- Cs$_2$S$_6$O$_{19}$ [No. 2]: r2SCAN+rVV10 average volume per atom 15.8 Å^3/atom
- dicobalt phosphide [No. 225], (111) face: r²SCAN r2SCAN E$_{ads}$(H$_2$O, molecular) -0.52 eV
- Cu$_4$Al$_4$TeS$_7$ [No. 1], H interstitial ($\mathrm{H_{i}}$): r2SCAN, against HSE06's band edges donor CTL below the CB minimum 1.70 eV, energy of the defect's acceptor level (E$_{VBM}$ = 0) 0.26 eV, min(E$_T$ − E$_V$, E$_C$ − E$_T$) for the deepest defect level 0.26 eV, ΔE$_{form}$(H_i, q = +1, E$_F$ = E$_{VBM}$) for a H$_2$ gas reservoir 1.49 eV
- Mg$_{12}$Be$_{12}$Al$_3$Si$_{22}$P$_{47}$ [No. 1]: LAK formation energy per atom -0.43 eV/atom
- ZnGa$_6$ON$_6$ [No. 173], (11$\bar{2}$0) face: r²SCAN E$_{surf}$ 1.67 J m-2
- stannic oxide [No. 61], (101) face: r²SCAN E$_{surf}$ 1.47 J m-2
- MgTiPt$_2$ [No. 59], (010) face: r²SCAN work function 4.23 eV
- SrCuMgGaS4 [P31], P on S's site: the study of a defect (r2SCAN, along one configuration coordinate) RT width of the acceptor PL band 0.34 eV, HR factor of the defect 11.5
- PbSn(PO$_4$)$_2$ [No. 14]: r2SCAN+rVV10 bulk modulus B$_0$ 70 GPa
- K$_2$NH$_2$ [No. 5]: r2SCAN+rVV10 interlayer slip barrier per unit area 1.16 meV/Å², sliding barrier ΔE$_{slide}$ (larger value if there are two inequivalent gaps) 1.16 meV/Å²
- α-silver vanadium trioxide, (010) face: r²SCAN ionization potential 6.32 eV
- Ba2Pd3PtTl2In2 [Pm], (001) surface: r²SCAN E$_{surf}$ 0.76 J m-2
- AlGe2AsO8 [Cmmm]: r²SCAN average volume per atom 9.1 Å^3/atom
- Al$_2$Te$_5$ [No. 12]: rev-vdW-DF2 density 5.11 g/cm3
- Co$_2$RuAl$_3$ [No. 164]: r2SCAN, from the Fermi surface mean free-carrier plasma frequency ω$_{pl}$ 5.08 eV
- Fe$_{11}$Cr(CO$_3$)$_{12}$ [No. 2]: r2SCAN+U bulk modulus B$_0$ 120 GPa
- Fe2Co3Al [P-3m1]: r²SCAN average volume per atom 11.4 Å^3/atom
- RbAl$_6$Si$_2$F$_{27}$ [No. 5]: r²SCAN percentage area of the main crystallographic form in the equilibrium habit 53 %, Wulff-averaged surface energy 0.58 J m-2
- La$_3$Ni$_4$O$_{12}$ [No. 167], (10$\bar{1}$1) face: r²SCAN E$_{surf}$ 0.99 J m-2
- Hf$_3$O$_5$F$_2$ [No. 2]: r²SCAN average volume per atom 11.7 Å^3/atom
- La$_6$Mg$_{20}$In$_3$ [No. 166], H interstitial ($\mathrm{H_{i}}$): r²SCAN net spin moment change of the simulation cell after inserting one hydrogen atom 0.87 μ_B
- Pt$_3$(NH$_3$)$_2$(As$_2$)$_3$ [No. 14]: rev-vdW-DF2 formation energy per atom -0.32 eV/atom
- calcium chromite [No. 63]: HSE average volume per atom 10.2 Å^3/atom; vs observed: CaCr2O4 (Pmmn): volume 11.79 Å³/atom (diffraction)
- Li$_2$MgMo$_6$Se$_8$ [No. 1]: r²SCAN average volume per atom 19.9 Å^3/atom